{"formula": "cubic Ag₂O", "sg": "Pn3̄m, No. 224", "xc": "HSE06 hybrid DFT", "theoretical E_g^dir [eV]": 1.126, "measured": "band gap 1.4 eV"}
{"formula": "Mo₂STe₃", "sg": "P3m1, No. 156", "case": "neutral vacant Te site (site 1 of 3), 24-atom cell, from the pure elements", "xc": "DFT-LDA", "remark": "doubtful: it includes the strain energy of another functional's geometry", "energy of formation [eV]": 3.05}
{"formula": "hcp Zn", "sg": "P6₃/mmc, No. 194", "xc": "GGA-PBE", "N(E) within ~0.2 eV of E_F [states/eV per atom]": 0.195, "average band velocity magnitude at E_F [10⁵ m/s]": 14.07}
{"formula": "HfTi₂GeO₈", "sg": "P2/m, No. 10", "xc": "B3LYP", "theoretical largest gap near E_F [eV]": 3.502, "theoretical E_LUMO − E_HOMO [eV]": 3.502}
{"formula": "Bi₃SbSe₃Te₃", "sg": "Pm, No. 6", "case": "two-dimensional crystal, 2 layers", "xc": "PBE+D3(BJ)", "theoretical E_g^dir [eV]": 0.466}
{"formula": "HfZr₂MoC₄", "sg": "Cm, No. 8", "case": "(010) facet, 6.5 Å film", "xc": "GGA-PBE", "surface energy per unit area [J m⁻²]": 2.82}
{"formula": "CdSb", "sg": "Pbca", "case": "(001) surface, 8.5 Å film", "xc": "r2SCAN meta-GGA", "ionization potential [eV]": 4.73}
{"formula": "spinel MgIn₂S₄", "xc": "PBEsol+D3(BJ)", "volume [Å³ per atom]": 21.6, "measured": "volume 21.80 Å³/atom (diffraction)"}
{"formula": "L10 PdNi", "sg": "P4/mmm", "case": "(110) surface, 7.5 Å film", "xc": "GGA-PBEsol", "E_vac − E_F [eV]": 5.09}
{"formula": "GeGa2Te4", "case": "neutral Te vacancy (next to 6 Ga) in a sheet, 28-atom cell", "xc": "GGA-PBEsol", "N(E) within ~0.4 eV of E_F [states/eV per atom]": 0.286}
{"formula": "HfTaC2", "sg": "R-3m", "xc": "MACE-MPA-0 (machine-learned potential)", "volume [Å³ per atom]": 11.7}
{"formula": "Au₃Ag₂Cu₇", "sg": "P4̄m2, No. 115", "xc": "GGA-PBEsol", "unit-cell edge length a [Å]": 3.775, "c-axis lattice parameter [Å]": 11.55}
{"formula": "PbSi₂C₃", "sg": "Imm2, No. 44", "case": "(100) facet, 8.2 Å film", "xc": "GGA-PBE", "E_vac − E_F [eV]": 4.93}
{"formula": "CsKAgSbCl₆", "sg": "F4̄3m, No. 216", "xc": "GGA-PBE", "theoretical energy band gap [eV]": 1.20}
{"formula": "WC-type NbN", "sg": "P-6m2", "case": "(11-20) surface, 5.8 Å film", "xc": "DFT-LDA", "mean distance to the closest neighbouring atom [Å]": 2.091, "slab thickness between the outermost nuclei [Å]": 4.175, "separation of the closest pair of atoms [Å]": 2.032}
{"formula": "CaZn₂Sb₂", "sg": "P3̄m1, No. 164", "case": "(101̄1) facet, 3.5 Å film", "xc": "GGA-PBE", "electron affinity (EA) [eV]": 3.57}
{"formula": "HfZrN₂", "sg": "P6̄m2, No. 187", "case": "(112̄0) facet, 4.7 Å film", "xc": "GGA-PBEsol", "E_vac − E_F [eV]": 3.75}
{"formula": "AlN", "xc": "GGA-PBE", "E_form [eV per atom]": -1.37, "measured": "formation enthalpy -318 kJ/mol (hexagonal, 298.15 K)"}
{"formula": "Heusler LiAg₂In", "case": "neutral vacant Li site, 32-atom cell, from the pure elements", "xc": "GGA-PBEsol", "energy of formation [eV]": 1.56}
{"formula": "SnSi₄Ge₂C₃", "sg": "Imm2, No. 44", "xc": "revPBE", "remark": "doubtful: it includes the strain energy of another functional's geometry", "E_form [eV per atom]": 0.40}
{"formula": "InAlPSb", "sg": "P-4m2", "case": "neutral In-on-Sb antisite, 32-atom cell, from the pure elements", "xc": "DFT-LDA", "remark": "doubtful: it includes the strain energy of another functional's geometry", "energy of formation [eV]": 1.55}
{"formula": "Ru", "sg": "Fm-3m", "case": "(311) surface, 9.2 Å film", "xc": "optB88-vdW", "E_vac − E_F [eV]": 4.75, "measured": "Ru (P63/mmc): work function 4.6 eV (metallic Ru on electrode surface)"}
{"formula": "Co2NiSi6", "sg": "P-3m1", "case": "Ge substituting for Si (next to 4 Co), 1 in 24", "xc": "r2SCAN+rVV10", "N(E) within ~0.4 eV of E_F [states/eV per atom]": 0.236}
{"formula": "TaNb₂N₃", "sg": "R32, No. 155", "case": "neutral vacant Nb site, under -1% of biaxial strain in the (0001) plane, 24-atom cell", "xc": "GGA-PBEsol", "mean outward displacement of first-shell atoms from the defect site [Å]": 0.099, "maximum host-atom displacement [Å]": 0.101}
{"formula": "Ru2RhNiAl4", "sg": "Pmm2", "case": "neutral Rh vacancy, 32-atom cell", "xc": "GGA-PBEsol", "N(E) within ~0.4 eV of E_F [states/eV per atom]": 0.379}
{"formula": "HfThSi₂O₈", "sg": "I4̄m2, No. 119", "xc": "r2SCAN meta-GGA", "E_form [eV per atom]": -3.47}
{"formula": "WMo₃", "sg": "P4/mmm, No. 123", "case": "neutral Mo antisite on the W site, 32-atom cell, W-rich", "xc": "r2SCAN meta-GGA", "remark": "doubtful: it includes the strain energy of another functional's geometry", "energy of formation [eV]": 0.00}
{"formula": "ferroelectric LiTaO₃", "sg": "R3c, No. 161", "xc": "GGA-PBEsol", "theoretical energy band gap [eV]": 3.69, "measured": "band gap 4.5 eV (UV absorption edge)"}
{"formula": "Co", "case": "film, in (0001) orientation,, about 14 Å thick, with Ag for the outermost Co", "xc": "GGA-PBEsol", "E_vac − E_F [eV]": 4.90}
{"formula": "GeSi₂O₆", "sg": "C2, No. 5", "case": "N dopant on an O site (site 1 of 3), 4.17% N", "xc": "GGA-PBE", "theoretical largest gap near E_F [eV]": 2.844, "theoretical E_LUMO − E_HOMO [eV]": 1.060}
{"formula": "BiSbS₃", "sg": "R3m, No. 160", "case": "two-dimensional crystal, 2 layers", "xc": "HSE06@PBE", "remark": "doubtful", "ionization potential [eV]": 6.08}
{"formula": "LiZn₃", "sg": "P6₃/mmc, No. 194", "xc": "GGA-PBEsol", "N(E) within ~0.4 eV of E_F [states/eV per atom]": 0.240}